MACE-MPA-0 (machine-learned potential) gives ordered Ga$_{2.5}$Al$_{0.5}$N$_2$P [No. 8] (+2% biaxial strain parallel to (001), zero out-of-plane strain) a strain energy of 7.381 meV per atom and a mean in-plane stress σ$_∥$ (positive = tensile) of 4.009 GPa.
PBE+U predicts that Fe2V3NiO8 [Cm] has a maximum spin magnetic moment on a single atom of 4.240 μB.
CHGNet 0.3.0 (machine-learned potential) predicts that ordered Si$_{0.5}$Ge$_{0.5}$C$_7$ [No. 44] has a volume per atom of 6.8 Å^3/atom.
In the lab, BaZr0.5Ti0.5O3 (alloy, Pm-3m) at ambient pressure shows a band gap of 3.3 eV (diffuse reflectance). GLLB-SC predicts that ordered BaZr$_{0.5}$Ti$_{0.5}$O$_3$ [No. 25] (pressure: 6 GPa) has a theoretical energy gap of 4.50 eV.
r²SCAN gives Al2 In1 Sb3 [No. 156] a volume per atom of 31.3 Å^3/atom.
r²SCAN predicts that Al3 Ge2 [No. 127] (remark: doubtful) has an electronic DOS in a window of about ±0.2 eV centered on the Fermi energy of 0.319 states/eV per atom.
SevenNet-l3i5 (machine-learned potential) predicts that N3 Ti2 W1 [No. 71] (remark: without LO-TO splitting) has a highest-frequency Γ mode without LO–TO splitting of 491 1/cm.
GW (G₀W₀@PBE) gives Al2 In1 P3 [No. 156] a theoretical smallest valence-to-conduction band gap at the same k-point of 2.730 eV.
SCAN predicts that TiMoRe2 [Fm-3m] (-3% biaxial strain in the (110) plane) has a volume per atom of 14.3 Å^3/atom.
PET-OMat-S (machine-learned potential) gives Ca2 O6 Sn1 Ti1 [No. 123] a volume per atom of 12.6 Å^3/atom.
LDA predicts that C8 Si5 Ti3 [No. 81] (lattice parameters set to Zr$_3$Si$_5$C$_8$ values) (remark: doubtful) has a m$_h$* (harmonic average over directions) of 1.742 m_e.
PBEsol predicts that Co3 Ge1 S2 Sn1 [No. 166] (biaxial ε$_∥$ = -1%, (0001) plane) has an electronic DOS in a window of about ±0.2 eV centered on the Fermi energy of 0.643 states/eV per atom, a maximum spin magnetic moment on a single atom of 0.001 μB, a strain energy of 2.140 meV per atom and a mean in-plane stress σ$_∥$ (positive = tensile) of -2.244 GPa.
When MnPd (Pm-3m) is measured, the volume is 15.63 Å³/atom (diffraction). PET-OMat-S (machine-learned potential) predicts that B2 MnPd has a volume per atom of 15.2 Å^3/atom.
PET-OMat-S (machine-learned potential) predicts that Sc3PbC [Pm-3m] has a Hill shear modulus of 76.32 GPa, a Hill-averaged Young's modulus of 180.9 GPa, an elastic stiffness c11 of 208.8 GPa, an elastic stiffness c12 of 39.14 GPa, an elastic stiffness c44 of 71.11 GPa and a ν$_{VRH}$ of 0.185.
PBE predicts that AgTlSe [Pnma] (remark: doubtful) has an electron effective mass m* of 0.25 m_e.
PBE gives Sr2MgReO6 [Fm-3m] (+4.5% shear strain between [001] and [110]) a total magnetic moment per atom of 0.10 μB/atom.
r2SCAN+D3(BJ) gives Al2 As3 Ga1 [No. 8] a theoretical energy gap of 1.80 eV.
LDA gives ordered GaTe$_{0.5}$Se$_{0.5}$ [No. 187] (pressure: 4 GPa) (remark: without LO-TO splitting) a highest-frequency Γ mode without LO–TO splitting of 321 1/cm.
As measured, AlTaO4 (C2/m) at ambient pressure has a volume of 11.73 Å³/atom (diffraction). SevenNet-0+D3(BJ) (machine-learned potential) predicts that AlTaO4 [P2/c] (at 3 GPa) has a volume per atom of 10.0 Å^3/atom.
r²SCAN gives Li2 O2 Pb1 [No. 19] a volume per atom of 13.4 Å^3/atom.
r²SCAN gives Cr1 F6 Fe1 K1 [No. 74] a maximum spin magnetic moment on a single atom of 3.730 μB.
PET-OMat-S (machine-learned potential) predicts that Pt1 Si4 Ti1 [No. 166] has a volume per atom of 16.2 Å^3/atom.
PBE gives GeSi2O6 [C2] an electron effective mass m* of 0.56 m_e.
PBEsol predicts that ordered In$_{0.75}$Al$_{0.25}$Sb [No. 8] (Cm configuration, 38% heteroatomic pairs) has a formation energy per atom of -0.08 eV per atom.
MACE-MPA-0 (machine-learned potential) predicts that O6 Ru1 Sn1 Sr2 [No. 12] has a volume per atom of 13.3 Å^3/atom.
PBEsol predicts that Ge2Si3 [C2/m] has a cell parameter a of 20.32 Å, a lattice constant b of 3.914 Å, a unit cell dimension c of 5.529 Å, a ρ of 3.601 g cm⁻³, a mean distance to the closest neighbouring atom of 2.377 Å and a cell angle beta (conventional cell) of 105.7 deg.
Experimentally, FeS2 (Pa-3) has a volume of 13.24 Å³/atom (diffraction). AM05 gives iron pyrite (ferrous disulfide) a volume per atom of 12.6 Å^3/atom.
GW (G₀W₀@PBE) gives ordered In$_{0.5}$Al$_{0.5}$Sb [No. 160] (uniaxially strained by -1% along [0001]) a theoretical energy gap of 0.85 eV.
PBEsol predicts that Hf1 O8 Si1 Zr2 [No. 82] has a m$_h$* (harmonic average over directions) of 2.041 m_e.
SevenNet-0 (machine-learned potential) predicts that In3 Sn2 [No. 69] (remark: doubtful: it relaxed to a cell whose proportions differ from the given one's by over 8%) has a formation energy per atom of 0.00 eV per atom.
PBE predicts that Fe3CoPt4Mn4 [Pmm2] has a volume per atom of 14.0 Å^3/atom.
LDA gives ordered VS$_{1.5}$Se$_{0.5}$ [No. 187] (biaxial ε$_∥$ = +3%, (0001) plane) a total magnetic moment per atom of 0.20 μB/atom.